Computed values

| crystal | space group | system | theory | remark | V/N [A^3/atom] | experiment |
|---|---|---|---|---|---|---|
| C1 Si1 Ti2 | Pmmn | at 3 gigapascals | MACE-MPA-0 (machine-learned potential) | - | 12.8 | - |
| orthorhombic GeNi | - | - | PET-OMAD-S (machine-learned potential) | - | 13.1 | volume = 13.40 Å³/atom (diffraction) |
| Cd1 Te1 | P63/mmc | at 1 gigapascals | PET-OMat-S (machine-learned potential) | - | 28.7 | Cd1 Te1 (F-43m) at ambient pressure: volume = 34.01 Å³/atom (diffraction) |
| Ba1 O6 Sr1 Ti2 | P4/mmm | - | DFT (r2SCAN) | - | 12.3 | - |
| Na2AgBi3S6 | C2/m | - | PET-MAD-S 1.6 (machine-learned potential) | - | 23.4 | - |
| rutile ZnF2 | P42/mnm | - | DFT-PBE | - | 12.2 | volume = 11.55 Å³/atom (diffraction) |
| S2 Se2 W1 Zr1 | Pm | - | GFN1-xTB (tight binding) | doubtful: it relaxed to a cell whose proportions differ from the given one's by over 8% | 20.0 | - |
| Cl4 Pt1 Rb2 | P4/mmm | - | DFT-PBE | - | 34.7 | - |
| zinc-blende ZnO | - | - | rSCAN | - | 11.8 | ZnO (P63mc): volume = 11.90 Å³/atom (293 K, diffraction) |
| corundum-type Mg4Ta2O9 | P-3c1 | +1.2% biaxial strain in the (11-20) plane | DFT (r2SCAN) | - | 10.9 | unstrained Mg4Ta2O9 (P-3c1): volume = 10.82 Å³/atom (diffraction) |
| ScAl3O6 | Cm | +1% biaxial strain in the (100) plane | DFT-PBE | - | 10.1 | - |
| C2 Nb1 Ta1 | P-6 | -2.4% biaxial strain parallel to (0001) | PET-MAD-S 1.6 (machine-learned potential) | - | 11.8 | - |